When orthorhombic ZrGeTe₄ in #36 (on the r2SCAN+rVV10 structure) is calculated with G₀W₀@r²SCAN, the calculated minimum direct band gap is 0.92 eV. When chalcopyrite AgAlSe2 in I-42d (on the r2SCAN structure) is calculated with DD-r²SCANH with spin-orbit coupling, the calculated minimum direct band gap is 2.72 eV. Experiment gives it a band gap of 2.55 eV (chalcopyrite). We ran HSE06 on NaFeO2 in Pna21 and found that its calculated minimum direct band gap is 4.68 eV. We ran PBE0 on pyrite-type RuO₂ and found that its calculated minimum direct band gap is 2.22 eV. When orthorhombic InSmBa₂Te₅ in #36 (on the r2SCAN+rVV10 structure) is calculated with G₀W₀@HSE06 (remark: 4f levels left out), the calculated minimum direct band gap is 1.83 eV. When Tl2Hg3Te4 in C2/c (on the r2SCAN+rVV10 structure) is calculated with PBEsol-1/2, the calculated minimum direct band gap is 1.32 eV. In the lab, it shows an optical gap of 0.9 eV (at an unstated temperature). We ran DD-RSH-CAM with spin-orbit coupling on SnNiZr half-Heusler (on the r2SCAN structure) and found that its calculated minimum direct band gap is 0.62 eV. Measurements on it find a smallest direct gap of 1.0 eV (half-Heusler, single crystal, optical reflectivity with Kramers-Kronig analysis). We ran CAM-B3LYP on Ga2Sn2S5 in Pna21 (on the r2SCAN structure) and found that its calculated minimum direct band gap is 4.99 eV. We ran B3LYP on tetragonal ErPO₄ in #141 (remark: 4f levels left out) and found that its calculated minimum direct band gap is 8.23 eV. When berthierite (FeSb₂S₄) is calculated with vdW-DF3-opt2, the calculated minimum direct band gap is 0.53 eV. We ran B3LYP on double perovskite WZnBa₂O₆ (on the r2SCAN structure) and found that its calculated minimum direct band gap is 4.92 eV. When cubic Tm₂S₃ in #206 (on the r2SCAN structure) is calculated with HISS (remark: 4f levels left out), the calculated minimum direct band gap is 3.65 eV. When hexagonal perovskite Nb₄Ba₅O₁₅ is calculated with HSEsol, the calculated minimum direct band gap is 4.25 eV. In the lab, it shows a smallest direct gap of 3.9 eV (powder, diffuse reflectance). When orthorhombic TiOBr in #59 is calculated with HSE06, the calculated minimum direct band gap is 2.32 eV. Experimentally, it has a band gap of 1.65 eV (bulk). We ran B3LYP on tetragonal spinel LiZnNbO4 in P4322 and found that its calculated minimum direct band gap is 4.97 eV. When reedmergnerite (NaSi₃BO₈) is calculated with SCAN, the calculated minimum direct band gap is 6.10 eV.